MnW$_2$B$_4$ [Immm] was studied in PBEsol, where its volume equals 9.1 Å³/atom.
Within r2SCAN+rVV10, MnYTe$_3$ [Pnma] is found to have a net moment of 0.81 μB/atom.
Within r²SCAN, the (010) face of Nb$_3$C$_2$ [Fddd] is found to have a surface energy of 2.18 J/m2.
Within r2SCAN+rVV10, Bi$_4$InCuBa$_4$ [Pnma] is found to have an energy of formation of -0.88 eV/atom.
RhAs [Pnma] was studied in a learned potential, on a structure that the potential relaxed and DFT didn't, where its volume by a learned potential, on a structure that it relaxed and DFT didn't equals 15.28 Å³ per atom, its formation energy by a learned potential, on a structure that it relaxed and DFT didn't equals -0.538 eV per atom and its energy above rivals by a learned potential, on a structure that it relaxed and DFT didn't equals 3 meV per atom. In experiments on it, the volume is 15.09 Å³/atom (diffraction).
Within G₀W₀@r2SCAN (with r2SCAN's spin-orbit coupling added), HgC$_4$F$_6$ [P$\bar{1}$] is found to have a calculated least direct gap by G0W0 with spin-orbit coupling of 7.24 eV and a calculated excess of the least direct gap over the band gap by G0W0 with spin-orbit coupling of 0.30 eV.
Within r²SCAN, Al$_2$Fe$_3$B$_2$ [Cmmm] is found to have a shear modulus of 123 GPa and a Young's modulus of 299 GPa.
Within r2SCAN+rVV10, ZnZrTe3 [P63/mmc] is found to have a volume of 32.6 Å³/atom.